We ran DFT-HSE06 on dicalcium ferrite (space group #62) and found that its elastic modulus C$_{33}$ is 229 GPa, its elastic modulus C$_{44}$ is 71.7 GPa and its elastic modulus C$_{66}$ is 68.2 GPa. As measured, TmZn (Pm-3m) has a C44 of 52.2 GPa (300 K). We ran DFT (LDA) on TmZn (space group Pm-3m) and found that its elastic modulus C$_{33}$ is 105 GPa, its elastic modulus C$_{44}$ is 50.2 GPa and its elastic modulus C$_{66}$ is 50.2 GPa. We ran HSE06+D3 on Dy-211 (BaDy$_2$CuO$_5$) (remark: 4f levels left out) and found that its computed direct band gap is 3.79 eV. We ran PBE0 on MnNb2O6 (space group Pbcn) (remark: of the electrons alone, at long wavelengths) and found that its refractive index is 2.17 and its birefringence δ is 0.108. In the lab, TiCl4 (P21/c) shows a volume of 29.62 Å³/atom (150 K, diffraction). When titanium tetrachloride (space group #14) is calculated with vdW-DF-cx, the volume per atom is 32 A^3/atom. Measurements on Pb7Bi4Se13 (C2/m) find a = 13.991, b = 4.262, c = 23.432 Å (300 K, on the paper's own axes). We ran optB88-vdW on the lead bismuth selenide Pb$_7$Bi$_4$Se$_{13}$ (space group #12) and found that its a-axis length is 14.255 Å, its b is 4.272 Å, its unit-cell parameter c is 23.826 Å and its interaxial angle β is 96.82 degrees. In experiments on K2B4O7 (phase not stated), the formation enthalpy is -796.9 kcal/mol (polycrystal, 298 K, solution calorimetry). When potassium tetraborate (space group #2) is calculated with vdW-DF-cx, the E$_f$ is -2.5 eV per atom. We ran DFT (LDA) on C14 ScMn2 (space group P63/mmc) and found that its volume per atom is 13 A^3/atom. In the lab, EuZn2P2 (P-3m1) shows a = 4.085, c = 7.002 Å (trigonal anti-La2O3 (CaAl2Si2) type, single crystal, 213 K, single-crystal X-ray diffraction). When the europium zinc phosphide EuZn$_2$P$_2$ (space group #164) is calculated with r2SCAN0, the a-axis length is 4.075 Å and the unit-cell parameter c is 7.018 Å. As measured, CuV2S4 (Fd-3m) has a band gap of 0 eV (spinel, a metal, no gap). When thiospinel CuV$_2$S$_4$ is calculated with r2SCAN+D3, the computed E$_g$ is 0.0 eV. In the lab, Ba2YCu3O7 (Pmmm) shows a longitudinal speed of sound of 4.2 km/s (ceramic, 300 K), a transverse speed of sound of 2.6 km/s (ceramic, 300 K) and a Debye temperature of 380 K (calorimetric, nominal oxygen content, low-temperature specific heat). When yttrium barium copper oxide (space group #47) is calculated with revPBE, the longitudinal acoustic velocity (v$_L$) is 5.12 km/s, the transverse sound velocity is 2.84 km/s and the T$_D$ is 383 K. When LuIr2 (space group Fd-3m) is calculated with DFT-r2SCAN, the E$_f$ is -0.9 eV per atom. Experimentally, ZnTe (F-43m) has a bulk modulus of 52 GPa (zincblende, powder, high-pressure XRD). We ran BEEF-vdW on ZnTe (space group F-43m) and found that its incompressibility is 40 GPa. In experiments on HfMn2 (P63/mmc), the formation enthalpy is -0.21 eV per atom (give or take 0.021, by direct synthesis calorimetry). When C14 HfMn$_2$ is calculated with DFT-r2SCAN, the E$_f$ is -0.2 eV per atom. When Fe3Al2Si3O12 (space group Ia-3d) is calculated with vdW-DF3-opt2 (remark: in its own antiferromagnetic order), the magnetic moment is 0.0 μB per atom. Experimentally, AlSb (F-43m) has a longitudinal speed of sound of 4.85 km/s (298 K), a transverse speed of sound of 2.84 km/s and a Debye temperature of 294 K. We ran DFT (LDA) on aluminum antimonide and found that its longitudinal acoustic velocity (v$_L$) is 4.73 km/s, its transverse sound velocity is 2.64 km/s and its T$_D$ is 285 K.